r²SCAN predicts that an Au substitutional on Si in O₃SiSr (#221) (1 out of 8) has a theoretical widest gap near the Fermi level of 2.754 eV and a theoretical gap between filled and empty levels of 0.000 eV.
r2SCAN+rVV10 gives Pb₃S₄Sn (#6) a theoretical widest gap near the Fermi level of 0.475 eV and a theoretical gap between filled and empty levels of 0.475 eV.
r²SCAN gives a neutral Cd vacancy defect in Cd₂Pb₄Se₅Te (#164) (supercell of 36 atoms) a theoretical widest gap near the Fermi level of 0.945 eV and a theoretical gap between filled and empty levels of 0.000 eV.
M08-HX gives a Hf substitutional on Ga (site 2 of 2) in gamma-GaSe (1 out of 14) (remark: doubtful) a theoretical widest gap near the Fermi level of 2.724 eV. Experimentally, undoped GaSe (R3m) has a band gap of 2.0 eV.
DFT-LDA predicts that an Al substitutional on B (3-fold site) in α-B₃LaO₆ (1 out of 12) has a theoretical widest gap near the Fermi level of 5.305 eV and a theoretical gap between filled and empty levels of 5.305 eV.
HSE gives GdInO3 (P63cm) a theoretical widest gap near the Fermi level of 3.413 eV, a theoretical gap between filled and empty levels of 3.413 eV and a largest spin moment on one atom of 6.940 μB.
HSE predicts that Cu substituting for In in thortveitite-type In2Ge2O7 (C2/m) (1 in 6) has a theoretical widest gap near the Fermi level of 2.485 eV, a theoretical gap between filled and empty levels of 2.485 eV, a net spin moment of the cell of 2 μB and a largest spin moment on one atom of 1.132 μB. Measurements on undoped In2Ge2O7 (C2/m) find a band gap of 4.43 eV.
DD-RSH-CAM gives neutral Si on the Mg site in GeMg₂O₆Si (#14) (supercell of 40 atoms) a theoretical widest gap near the Fermi level of 4.295 eV and a theoretical gap between filled and empty levels of 3.548 eV.
DD-RSH-CAM gives a neutral Se vacancy (site 4 of 4) in Se (P212121) (32-atom cell) a theoretical widest gap near the Fermi level of 2.564 eV and a theoretical gap between filled and empty levels of 2.564 eV. Experimentally, undoped Se (grey (trigonal), P3121) has a band gap of 1.8 eV.
HSE gives a Pb substitutional on Sn in O₃SnSr (#63) (1 out of 6) a theoretical widest gap near the Fermi level of 3.477 eV and a theoretical gap between filled and empty levels of 3.477 eV. Experiment gives undoped O3SnSr (Pnma) a band gap of 3.88 eV (powder, optical absorption edge).
DD-r2SCANH predicts that As₂B₃Sb (#119) has a theoretical widest gap near the Fermi level of 1.444 eV and a theoretical gap between filled and empty levels of 1.444 eV.
DD-RSH-CAM predicts that MgZn2Se3 (I-4m2) has a theoretical widest gap near the Fermi level of 3.359 eV and a theoretical gap between filled and empty levels of 3.359 eV.
BEEF-vdW gives Ba₃CaTe₄ (#65) a theoretical widest gap near the Fermi level of 1.683 eV and a theoretical gap between filled and empty levels of 1.683 eV.
DD-r2SCANH predicts that a neutral O vacancy in AgBi3O4Br2 (Amm2) (30-atom cell) has a theoretical widest gap near the Fermi level of 2.387 eV and a theoretical gap between filled and empty levels of 2.387 eV.
MS0 predicts that chalcopyrite CuGaSe₂ has a theoretical widest gap near the Fermi level of 0.432 eV and a theoretical gap between filled and empty levels of 0.432 eV. Measurements on CuGaSe2 (I-42d) find a band gap of 1.67 eV (chalcopyrite, direct).
GGA-PBEsol predicts that a neutral O vacancy defect (site 4 of 7) in CdMg₃O₇Zn₃ (#8) (supercell of 28 atoms) has a theoretical widest gap near the Fermi level of 1.556 eV and a theoretical gap between filled and empty levels of 1.556 eV.
HSE gives O substituting for N (next to 1 Al, 1 Ge and 2 Mg) in MgAl2GeN4 (Pm) (1 in 16) a theoretical widest gap near the Fermi level of 3.352 eV and a theoretical gap between filled and empty levels of 0.000 eV.
rev-vdW-DF2 gives neutral Mo on the W site (next to 3 Se and 3 Te) in MoSe₄Te₄W₃ (#187) (supercell of 48 atoms) a theoretical widest gap near the Fermi level of 0.504 eV and a theoretical gap between filled and empty levels of 0.504 eV.
HSE gives Ga₃InSb₄ (#160) a theoretical widest gap near the Fermi level of 0.353 eV and a theoretical gap between filled and empty levels of 0.353 eV. Measurements on Ga0.75In0.25Sb (alloy, F-43m) find a band gap of 0.5 eV (polycrystal, 300 K, electrical and optical).
CAM-B3LYP predicts that Ge₅Sn (#1) (remark: doubtful) has a theoretical widest gap near the Fermi level of 2.127 eV and a theoretical gap between filled and empty levels of 2.127 eV.
HSE gives Ga₂InP₃ (#156) a theoretical widest gap near the Fermi level of 1.781 eV and a theoretical gap between filled and empty levels of 1.781 eV.
MVS predicts that neutral Se on the S site in Pb₄SSeTe₂ (#10) (supercell of 32 atoms) has a theoretical widest gap near the Fermi level of 0.915 eV and a theoretical gap between filled and empty levels of 0.915 eV.
HSE gives CaGa₄O₇ (#15) a theoretical widest gap near the Fermi level of 4.506 eV and a theoretical gap between filled and empty levels of 4.506 eV.
GGA-PBEsol predicts that a Cd substitutional on Bi in Bi₂Ge₃O₉ (#176) (1 out of 4) (remark: doubtful: the moment doesn't fit the electron count, so bands are partly filled on this k-mesh) has a theoretical widest gap near the Fermi level of 2.886 eV and a theoretical gap between filled and empty levels of 0.000 eV.